Computed values

formula, space group, theory, remark, result, measured
Al2 Cu1 S4, "Fd-3m, #227", r2SCAN meta-GGA, the magnetic order is undecided, maximum local magnetic moment 0.15 μ_B; magnetisation μ_0M 0.00 T; magnitude of the spin polarization at the Fermi level 0.00 %; ferromagnetic stabilization energy relative to the lowest competing magnetic order -1 meV per magnetic atom, -
Fe4 Ni15 Ti1, "P4/mmm, #123", r2SCAN meta-GGA, the magnetic order is undecided, maximum local magnetic moment 3.25 μ_B; magnetisation μ_0M 1.15 T; magnitude of the spin polarization at the Fermi level 58 %; ferromagnetic stabilization energy relative to the lowest competing magnetic order 2 meV per magnetic atom, -
Fe5 Ga2 Mn5, "C2/m, #12", r2SCAN meta-GGA, -, maximum local magnetic moment 3.80 μ_B; magnetisation μ_0M 1.66 T; magnitude of the spin polarization at the Fermi level 42 %; ferromagnetic stabilization energy relative to the lowest competing magnetic order -32 meV per magnetic atom, -
Al1 Co2 U2, "P4/mbm, #127", r2SCAN meta-GGA, -, maximum local magnetic moment 1.59 μ_B; magnetisation μ_0M 0.42 T; magnitude of the spin polarization at the Fermi level 11 %, -
Li2Ni3F8, C2/m, r2SCAN meta-GGA, the magnetic order is undecided, maximum local magnetic moment 1.71 μ_B; magnetisation μ_0M 0.49 T; ferromagnetic stabilization energy relative to the lowest competing magnetic order 0.0 meV per magnetic atom, -
Ca13Pr2, P-1, r2SCAN meta-GGA, 4f moments left out, maximum local magnetic moment 0.74 μ_B; magnetisation μ_0M 0.00 T; magnitude of the spin polarization at the Fermi level 0.00 %; ferromagnetic stabilization energy relative to the lowest competing magnetic order -5 meV per magnetic atom, -
Mn2 Ni1, "Immm, #71", r2SCAN meta-GGA, -, maximum local magnetic moment 3.72 μ_B; magnetisation μ_0M 0.00 T; magnitude of the spin polarization at the Fermi level 0.00 %; ferromagnetic stabilization energy relative to the lowest competing magnetic order -138.3 meV per magnetic atom, -
Co1 Fe7, "Im-3m, #229", r2SCAN+rVV10, -, maximum local magnetic moment 2.81 μ_B; magnetisation μ_0M 2.56 T; magnitude of the spin polarization at the Fermi level 65 %; ferromagnetic stabilization energy relative to the lowest competing magnetic order 181 meV per magnetic atom, -
Sc1 Ti2 W1, "Fm-3m, #225", r2SCAN meta-GGA, -, maximum local magnetic moment 0.84 μ_B; magnetisation μ_0M 0.00 T; magnitude of the spin polarization at the Fermi level 0.00 %; ferromagnetic stabilization energy relative to the lowest competing magnetic order -20 meV per magnetic atom, -
Bi1 Ti5, "Cmmm, #65", r2SCAN+rVV10, -, maximum local magnetic moment 1.21 μ_B; magnetisation μ_0M 0.00 T; magnitude of the spin polarization at the Fermi level 0.00 %; ferromagnetic stabilization energy relative to the lowest competing magnetic order -48 meV per magnetic atom, -
Cu2 Na1 O2, "Pnma, #62", r2SCAN+rVV10, -, maximum local magnetic moment 0.60 μ_B; magnetisation μ_0M 0.00 T; ferromagnetic stabilization energy relative to the lowest competing magnetic order -5 meV per magnetic atom, "ordered moment = 0.64 μB (isostructural to LiCu2O2, for Cu, quoted from earlier work)"
Cr3 In1 Mn2 Se8, "R-3m, #166", r2SCAN meta-GGA, -, maximum local magnetic moment 4.25 μ_B; magnetisation μ_0M 0.70 T; ferromagnetic stabilization energy relative to the lowest competing magnetic order 3 meV per magnetic atom, -
Cu2 O7 Ta2, "C2/c, #15", r2SCAN+U, -, maximum local magnetic moment 0.71 μ_B; magnetisation μ_0M 0.00 T; ferromagnetic stabilization energy relative to the lowest competing magnetic order -4 meV per magnetic atom, -
1T-NbTe2, -, r2SCAN+rVV10, the magnetic order is undecided, maximum local magnetic moment 0.21 μ_B; magnetisation μ_0M 0.00 T; magnitude of the spin polarization at the Fermi level 0.00 %; ferromagnetic stabilization energy relative to the lowest competing magnetic order -2 meV per magnetic atom, -
O6 Ru1 Sb1 Ti1, "P312, #149", r2SCAN meta-GGA, -, maximum local magnetic moment 0.62 μ_B; magnetisation μ_0M 0.00 T; ferromagnetic stabilization energy relative to the lowest competing magnetic order -8 meV per magnetic atom, -
Al5 Co1 Mn1, "P4/mmm, #123", r2SCAN meta-GGA, the magnetic order is undecided, maximum local magnetic moment 3.48 μ_B; magnetisation μ_0M 0.39 T; magnitude of the spin polarization at the Fermi level 6 %; ferromagnetic stabilization energy relative to the lowest competing magnetic order 2 meV per magnetic atom, -
C1 Cr2 La1 Si2, "P4/mmm, #123", r2SCAN meta-GGA, -, maximum local magnetic moment 1.54 μ_B; magnetisation μ_0M 0.00 T; magnitude of the spin polarization at the Fermi level 0.00 %; ferromagnetic stabilization energy relative to the lowest competing magnetic order -11 meV per magnetic atom, -
Li2 Ni5 Si1, "P4/mmm, #123", r2SCAN meta-GGA, the magnetic order is undecided, maximum local magnetic moment 0.55 μ_B; magnetisation μ_0M 0.00 T; magnitude of the spin polarization at the Fermi level 0.00 %; ferromagnetic stabilization energy relative to the lowest competing magnetic order -2 meV per magnetic atom, -
Mg1 Ni3 Si2, "P6/mmm, #191", r2SCAN meta-GGA, the magnetic order is undecided, maximum local magnetic moment 0.08 μ_B; magnetisation μ_0M 0.03 T; magnitude of the spin polarization at the Fermi level 19 %; ferromagnetic stabilization energy relative to the lowest competing magnetic order 1 meV per magnetic atom, -
Fe6 Ge6 Tb1, "Immm, #71", r2SCAN meta-GGA, 4f moments left out, maximum local magnetic moment 2.55 μ_B; magnetisation μ_0M 0.00 T; magnitude of the spin polarization at the Fermi level 0.00 %; ferromagnetic stabilization energy relative to the lowest competing magnetic order -5 meV per magnetic atom, -
HfZrCu2Ga2, Pmc21, r2SCAN meta-GGA, the magnetic order is undecided, maximum local magnetic moment 0.12 μ_B; magnetisation μ_0M 0.06 T; magnitude of the spin polarization at the Fermi level 23 %; ferromagnetic stabilization energy relative to the lowest competing magnetic order 1 meV per magnetic atom, -
perovskite-type PrRh3B, -, r2SCAN meta-GGA, 4f moments left out; the magnetic order is undecided, maximum local magnetic moment 0.22 μ_B; magnetisation μ_0M 0.09 T; magnitude of the spin polarization at the Fermi level 20 %; ferromagnetic stabilization energy relative to the lowest competing magnetic order 3 meV per magnetic atom, -
B4 Fe2 Ti1, "Immm, #71", r2SCAN meta-GGA, the magnetic order is undecided, maximum local magnetic moment 2.26 μ_B; magnetisation μ_0M 0.89 T; magnitude of the spin polarization at the Fermi level 9 %; ferromagnetic stabilization energy relative to the lowest competing magnetic order 4 meV per magnetic atom, -
B2 Co1 Fe4 P1, "I4/mcm, #140", r2SCAN meta-GGA, -, maximum local magnetic moment 2.12 μ_B; magnetisation μ_0M 1.45 T; magnitude of the spin polarization at the Fermi level 55 %; ferromagnetic stabilization energy relative to the lowest competing magnetic order 6 meV per magnetic atom, "B2 Co1 Fe4 P1 (alloy, tetragonal Cr5B3 type, I4/mcm): saturation moment per atom = 0.8387 μB (5 K, SQUID magnetometry)"